Simulation summary

crystal	symmetry	system	theory	remark	magnetization M [μB/atom]	measured
LaCrC2	Amm2	at 8 GPa	LDA	-	0.2	-
D03-ordered Fe₃Al	-	uniaxial [110] strain of +0.75%	LDA	-	1.3	unstrained Fe3Al (Fm-3m): saturation moment per atom 1.3 μB
hexagonal Ru₇Ge₃Si	P6̄m2	-	r2SCAN+D3(BJ)-ATM	-	0.3	-
tetragonal Pd₈Mn	I4/mmm	collinear AFM, moments changing sign from one (101) plane to the next	r²SCAN	-	0.0	-
Ti2Fe7	Fmmm	-	PBEsol	-	1.1	-
cubic Cu₄As₆N₁₂O	I4̄3m	-	HSE06	-	0.2	-
tetragonal MnAu₅Sb	P4/mmm	-	HSE06	-	0.7	-
trigonal NbWCo₁₀	P312	external pressure of 4.5 GPa	PBEsol	-	0.7	-
hexagonal Co₃Mn	P6̄m2	-	LDA	-	0.4	Co0.75Mn0.25 (alloy, Fm-3m): saturation moment per atom 0.5 μB (magnetisation)
monoclinic SrCaFeN₂	C2/m	-	HSE06	-	0.0	-
tetragonal VFe₅Cu₂	I4/mmm	-	r²SCAN	doubtful	1.4	-
trigonal Fe₂S₃	P3̄1c	-	LDA	-	0.0	-